How well do first-principles methods describe CsSbSe2 (P21/c)?

Volume
- calculated, r2SCAN+D4: 35.95 Å³/atom
- calculated, r2SCAN-L: 36.74 Å³/atom
- calculated, r2SCAN: 36.89 Å³/atom
- calculated, LDA: 32.68 Å³/atom
- calculated, HSE06: 37.55 Å³/atom
- calculated, rev-vdW-DF2: 35.4 Å³/atom
- calculated, AM05: 36.57 Å³/atom
- calculated, BEEF-vdW: 39.69 Å³/atom
- calculated, PBE0: 37.51 Å³/atom
- calculated, HSEsol: 34.96 Å³/atom
- calculated, r2SCAN0: 36.93 Å³/atom
- calculated, r2SCAN+rVV10: 35.17 Å³/atom
- calculated, PBE: 38.24 Å³/atom
- calculated, PBEsol: 34.64 Å³/atom
- expt.: 35.65 Å³/atom (diffraction)

Density
- calculated, r2SCAN: 4.64 g/cm³
- calculated, r2SCAN+rVV10: 4.87 g/cm³
- expt.: 4.92 g/cm³ (direct density measurement)